Simulation summary

Compound; Symmetry; System; Method; Result; observed
Ca2ZrO3; P63/mmc; -; r2SCAN+rVV10; E_f -3.1 eV per atom; -
GaIrCr; P-62m; -; r2SCAN meta-GGA; incompressibility 182 GPa; -
NaBa2B17C; Cm; -; r2SCAN meta-GGA; decomposition energy (negative if stable) 29 meV per atom; -
Co2SrGeO6; P63/m; -; r2SCAN+U; average volume per atom 12 Å3/atom; -
PmPb3NaO5; P-6; -; r2SCAN meta-GGA; "crystallographic density Dx 6.89 g cm⁻³; decomposition energy (negative if stable) 192 meV per atom"; -
GaMo3O6; R-3; -; r2SCAN meta-GGA; calculated Eg 0.2 eV; -
Mn8Si; R-3; -; r2SCAN meta-GGA; "maximum magnetic moment on an individual atom 3.76 Bohr magnetons; spontaneous magnetization 0.00 T; modulus of the electron spin polarization P(EF) 0.00 %"; -
BiHgLi; F-43m; -; r2SCAN+rVV10; "crystallographic density Dx 8.63 g cm⁻³; decomposition energy (negative if stable) 78 meV per atom; cohesion energy 1.84 eV per atom; electronic DOS g(EF) 0.10 per eV per atom"; -
Al2GaAg; R-3m; -; r2SCAN meta-GGA; E_f 0.0 eV per atom; -
FeY2S5; P21/c; -; r2SCAN+rVV10; E_f -1.6 eV per atom; -
Mn2Nb(110) surface; I4/mmm; -; r2SCAN+rVV10; vacuum work function 4.3 eV; -
SnCr2BaS5; P-1; -; r2SCAN meta-GGA; E_f -1.2 eV per atom; -
Pd2NiO5; P-1; -; r2SCAN+U; average volume per atom 11 Å3/atom; -
α-Cu3As2O8; P21/c; -; r2SCAN+U; calculated smallest direct gap 2.17 eV; -
CoSr2Se4; P21/c; -; r2SCAN meta-GGA; "crystallographic density Dx 4.96 g cm⁻³; cohesion energy 4.02 eV per atom; electronic DOS g(EF) 0.194 per eV per atom"; -
AlScSe3; Cmc21; non-spin-polarized; r2SCAN+rVV10; "crystallographic density Dx 4.12 g cm⁻³; cohesion energy 4.69 eV per atom"; -
TiNbVSn; P4/nmm; -; r2SCAN meta-GGA; incompressibility 136 GPa; -
MgTa2N4; P-3m1; -; r2SCAN meta-GGA; net magnetization 0.0 Bohr magnetons per atom; -
Th5Fe4OsC5H5; P42/m; double counting: fixed, bands: r2scan, kelvin: 600; r2SCAN+DMFT at 600 K with a fixed double counting, paramagnetic; "paramagnetic DMFT band gap 0.0 eV; largest persistent on-site moment along one axis in the paramagnetic DMFT solution 0.80 Bohr magnetons; maximum DMFT instantaneous local moment √⟨m_z²⟩ 1.91 Bohr magnetons"; -
AlGeSe; P-3m1; -; r2SCAN+rVV10; "shear elastic modulus 23 GPa; Young's modulus 58 GPa"; -
Cr4O7; P-1; -; r2SCAN+U; "maximum magnetic moment on an individual atom 2.22 Bohr magnetons; spontaneous magnetization 1.09 T; modulus of the electron spin polarization P(EF) 100 %; ferromagnetic stabilization energy relative to the lowest competing magnetic order 35 meV per magnetic atom"; -
W3Ti2C3; C2/m; -; r2SCAN meta-GGA; average volume per atom 12 Å3/atom; -
MoMg3N4(10-1) surface; P-1; -; r2SCAN meta-GGA; IP 4.7 eV; -
ZnIn2S4; I-4; -; HSE06 hybrid DFT; "calculated smallest direct gap 2.65 eV; calculated band gap with SOC 2.62 eV"; "ZnIn2S4 (hexagonal layered, P63mc): band gap = 2.29 eV (powder, UV-Vis diffuse reflectance); ZnIn2S4 (hexagonal, P63mc): optical gap = 2.44 eV (powder, hydrothermal flower-like particles about 1 um across, approximate value, UV-vis diffuse reflectance)"
BeSi2O5; Pnma; -; r2SCAN meta-GGA; "crystallographic density Dx 3.38 g cm⁻³; decomposition energy (negative if stable) 147 meV per atom; cohesion energy 6.29 eV per atom"; -
AlPO4; P21; -; r2SCAN meta-GGA; E_f -2.9 eV per atom; AlPO4 (phase not stated): formation enthalpy = -1733.8 kJ/mol (single crystal, 298 K)
Si3As2S3; C2; -; r2SCAN+rVV10; average volume per atom 22 Å3/atom; -
Tc2Fe2Mg2O9; P-3c1; -; r2SCAN meta-GGA; "shear elastic modulus 88 GPa; Young's modulus 229 GPa"; -
Ag4NiPa; P4/nmm; -; r2SCAN meta-GGA; average volume per atom 18 Å3/atom; -
Ga7B3; C2/m; -; r2SCAN meta-GGA; average volume per atom 16 Å3/atom; -
SnVAs2; P21/m; -; r2SCAN+rVV10; average volume per atom 20 Å3/atom; -
Mo5P3; P63/mcm; -; r2SCAN+rVV10; average volume per atom 14 Å3/atom; -